Calculated properties

We ran r2SCAN on chalcopyrite BeSiP2 and found that its average volume per atom is 17 Å^3/atom.

We ran r2SCAN on Hf15MgGe16 (space group Cm) and found that its average volume per atom is 18 Å^3/atom.

We ran r2SCAN on InPd3Sb2 (space group Cmcm) and found that its average volume per atom is 20 Å^3/atom.

We ran r2SCAN on Nb2N (niobium subnitride) (space group Pnma) (spin polarisation off) and found that its average volume per atom is 14 Å^3/atom.

We ran r2SCAN on Zr5Si4 (space group Pnma) and found that its average volume per atom is 19 Å^3/atom.

When FeAl2O4 (ferrous aluminate) (space group I41/amd) is calculated with r²SCAN+U, the average volume per atom is 10 Å^3/atom. As measured, FeAl2O4 (Fd-3m) has a volume of 9.69 Å³/atom (diffraction).

When M'-type lutetium orthotantalate is calculated with r²SCANh, the average volume per atom is 12 Å^3/atom. In the lab, LuTaO4 (P2/c) shows a volume of 11.92 Å³/atom (diffraction).

When minrecordite (CaZnC2O6) is calculated with r2SCAN, the average volume per atom is 11 Å^3/atom.

We ran PBEsol on MnP-type iridium monosilicide and found that its average volume per atom is 14 Å^3/atom. Experimentally, IrSi (Pnma) has a volume of 13.99 Å³/atom (diffraction).

When Mo2Ta5 (space group C2/m) is calculated with r2SCAN, the average volume per atom is 17 Å^3/atom.

When Ac4GeSe3 (space group I4/mmm) is calculated with r²SCAN+rVV10, the average volume per atom is 32 Å^3/atom.

When BaCdAsF (space group P4/nmm) is calculated with HSE06+D3, the average volume per atom is 22 Å^3/atom.

When Sr2AsBr (space group R-3m) is calculated with r2SCAN, the average volume per atom is 33 Å^3/atom.

We ran r2SCAN on L12 PdCu3 (space group Pm-3m) and found that its average volume per atom is 12 Å^3/atom. Measurements on PdCu3 (Pm-3m) find a volume of 12.56 Å³/atom (diffraction).

When CaNb15C8 (space group Cm) is calculated with r2SCAN, the average volume per atom is 14 Å^3/atom.

We ran r2SCAN on AlV4GeC2 (space group P-6m2) and found that its average volume per atom is 12 Å^3/atom.

When ReLi2Br6 (space group R-3) is calculated with r²SCAN+rVV10, the average volume per atom is 25 Å^3/atom.

We ran r2SCAN on Na2Mn2C12O12·2H2O (space group P21/c) and found that its average volume per atom is 11 Å^3/atom.

When AgNO3 (lunar caustic) (space group R3c) is calculated with r2SCAN, the average volume per atom is 13 Å^3/atom. As measured, AgNO3 (Pbca) has a volume of 12.97 Å³/atom (diffraction).

We ran r2SCAN on Ag2BaGeTe4 (space group I222) and found that its average volume per atom is 33 Å^3/atom.

We ran r²SCAN+rVV10 on Al3AgAs2Se2 (space group P-4m2) and found that its average volume per atom is 24 Å^3/atom.

When Ni3Co2Th (space group P6/mmm) is calculated with r2SCAN, the average volume per atom is 14 Å^3/atom.

We ran r²SCAN+rVV10 on VSe5 (space group P-1) and found that its average volume per atom is 24 Å^3/atom.

When SnSb4Se4 (space group P-3m1) is calculated with r²SCAN+rVV10, the average volume per atom is 28 Å^3/atom.

When AgErS2 (space group I41md) is calculated with r²SCAN+rVV10, the average volume per atom is 21 Å^3/atom.

When orthorhombic perovskite bismuth indate (space group Pna21) is calculated with r2SCAN, the average volume per atom is 14 Å^3/atom. When it is measured, the volume is 13.99 Å³/atom (diffraction).

We ran B3LYP on InMg31Ge16 (space group I-43m) and found that its average volume per atom is 22 Å^3/atom.

We ran r2SCAN on GaV8C4 (space group P63/mmc) and found that its average volume per atom is 11 Å^3/atom.

When Fe12As5 (space group R32) is calculated with r2SCAN, the average volume per atom is 13 Å^3/atom. Experiment gives Fe12As5 (R3) a volume of 12.74 Å³/atom (diffraction).

We ran r2SCAN on Ga3Cu2Hf2 (space group I4/mmm) and found that its average volume per atom is 16 Å^3/atom.

When MgCN2 (magnesium carbodiimide) (space group R-3m) is calculated with r²SCAN+rVV10, the average volume per atom is 11 Å^3/atom.

We ran HSE06+D3 on BiIn2P (space group I-42d) and found that its average volume per atom is 30 Å^3/atom.